## Fe<sub>2</sub>PtPd (Cmmm)
DFT (PBEsol) results
compression modulus: 215 GPa

## Ti<sub>4</sub>TaWAl<sub>6</sub> (C2/m)
DFT (PBEsol) results
compression modulus: 139 GPa

## RbK2Cu3AsP (No. 160)
DFT (PBEsol) results
compression modulus: 29 GPa

## Zn2Ni3Si (R-3m)
DFT (PBEsol) results
compression modulus: 173 GPa

## ordered Sr<sub>0.5</sub>Ca<sub>0.5</sub>Ag (Fm-3m)
HSE06 hybrid DFT results
compression modulus: 30 GPa

## SrZnOTe (P6<sub>3</sub>mc)
PET-OMAD-S (machine-learned potential) results
compression modulus: 51 GPa

## La<sub>2</sub>Ag<sub>6</sub>AlGa<sub>3</sub> (P-6m2)
r2SCAN meta-GGA results
compression modulus: 85 GPa

## CoNbO<sub>3</sub> (R-3)
DFT (PBEsol) results
remark: not the ground state
compression modulus: 166 GPa

## titanium aluminide (Pmma)
DFT (PBEsol) results
compression modulus: 120 GPa
experimental value: TiAl (γ, P4/mmm): bulk modulus = 110 GPa (298 K)

## BaNi<sub>3</sub>Cu<sub>2</sub> (P6/mmm)
MACE-MPA-0 (machine-learned potential) results
compression modulus: 86 GPa

## titanium ditelluride (Fd-3m)
PET-OMAD-S (machine-learned potential) results
compression modulus: 43 GPa
experimental value: TiTe2 (1T, CdI2-type trigonal, P-3m1): bulk modulus = 28.6 GPa (powder, high-pressure synchrotron XRD)

## SrMg<sub>5</sub>Te<sub>6</sub> (C2/m)
MACE-MPA-0 (machine-learned potential) results
compression modulus: 42 GPa